Q: What does PBEsol+D3(BJ) give for rhombohedral Bi?
A: The density of states within about 0.2 eV of the Fermi level is 0.127 states/eV per atom.

Q: What does optB86b-vdW give for Ga (Cmce)?
A: The density of states within about 0.2 eV of the Fermi level is 0.217 states/eV per atom.

Q: What does GGA-PBE give for intermetallic CuAl3 (010) (C2/m) (5.6 Å slab) (remark: doubtful)?
A: The density of states within about 0.2 eV of the Fermi level is 0.400 states/eV per atom.

Q: What does GGA-PBE give for ordered Sn0.5Si0.5 (100) (I-4m2) (13.4 Å slab)?
A: The density of states within about 0.2 eV of the Fermi level is 0.525 states/eV per atom.

Q: What does GGA-PBEsol give for the (001) surface of palladium selenide (PdSe2) (Pa-3) (9.4 Å slab)?
A: The density of states within about 0.2 eV of the Fermi level is 0.408 states/eV per atom.

Experiment gives CaMn2Ge2 (I4/mmm) an ordered moment of 2.7 μB (for Mn, 2 K, neutron diffraction).
Q: What does GGA-PBE give for calcium manganese germanide (CaMn2Ge2) (I4/mmm)?
A: The density of states within about 0.2 eV of the Fermi level is 0.525 states/eV per atom, the spin polarisation near the Fermi level is -30.74 % and the largest spin moment on one atom is 2.345 μB.

Task: estimate the LDA result for Ag1 In1 S1 Se1 (R3m).
Answer: density of states within about 0.2 eV of the Fermi level 0.272 states/eV per atom and mean Fermi velocity 4.094 10⁵ m/s

Q: What does revPBE give for the (001) surface of iron boride (FeB) (Pnma) (5.9 Å slab)?
A: The density of states within about 0.2 eV of the Fermi level is 0.585 states/eV per atom, the spin polarisation near the Fermi level is -50.29 % and the largest spin moment on one atom is 1.946 μB.

Q: What does GGA-PBE give for the (11-20) surface of copper titanium oxide (CuTiO2) (R-3m) (7.3 Å slab)?
A: The density of states within about 0.2 eV of the Fermi level is 0.383 states/eV per atom.

Task: estimate the r²SCAN result for intermetallic Ru3Pt (100) (Imm2) (5.4 Å slab).
Answer: density of states within about 0.2 eV of the Fermi level 1.430 states/eV per atom

Task: estimate the PBE+rVV10L result for Co2AlPb2 (P-3m1).
Answer: density of states within about 0.2 eV of the Fermi level 0.846 states/eV per atom

Q: What does PBE+D3(BJ) give for a freestanding sheet of S1 Se1 Ta1 (R3m) (3-layer)?
A: The density of states within about 0.2 eV of the Fermi level is 0.673 states/eV per atom.